GGA-PBEsol run on D03 W3Ta finished: longitudinal sound speed in the polycrystalline material = 5.003 km/s, transverse elastic wave velocity in the polycrystal = 2.642 km/s, Debye temperature from elastic constants = 348.3 K
GGA-PBEsol run on ZnTe (space group F-43m) finished: stiffness matrix element C44 = 32.34 GPa, ν_VRH = 0.294, longitudinal sound speed in the polycrystalline material = 3.803 km/s, transverse elastic wave velocity in the polycrystal = 2.054 km/s, Debye temperature from elastic constants = 224.9 K [lab value: C44 31.2 GPa (300 K), Poisson's ratio 0.3 (isotropic average of measured elastic constants), longitudinal speed of sound 3.8 km/s (298 K), Debye temperature 223 K]
mBJ run on BaS3 (space group P-421m), -3% biaxial strain in the (110) plane, other dimensions held finished: calculated Eg = 2.17 eV [lab value: BaS3 (P-421m): optical gap 2.6 eV (give or take 0.1, at room temperature, from a Tauc plot of transmittance, on a polycrystalline film)]
GGA-PBE run on antifluorite Li2S (space group Fm-3m, cubic) finished: calculated Eg^dir = 4.380 eV
PET-OMat-S (machine-learned potential) run on WTiC (space group P3m1, trigonal) finished: stiffness matrix element C44 = 87.91 GPa, ν_VRH = 0.290, longitudinal sound speed in the polycrystalline material = 5.881 km/s, transverse elastic wave velocity in the polycrystal = 3.196 km/s, Debye temperature from elastic constants = 455.4 K
DFT-LDA run on vacancy-ordered double perovskite Cs2TeI6, external pressure of 1.5 GPa finished: atomic volume = 38.8 Å3/atom
GGA-PBEsol run on B2 AgMg finished: density of states within about 0.2 eV of the Fermi energy = 0.280 states/eV per atom, mean magnitude of the group velocity on the Fermi surface = 12.71 10⁵ m/s, direction-averaged ωp = 8.504 eV, mean ρ0 × λ over crystal directions = 9.107 10⁻¹⁶ Ω m²
r²SCAN run on RuNbN (space group P4/nmm, tetragonal) finished: calculated Eg = 0.00 eV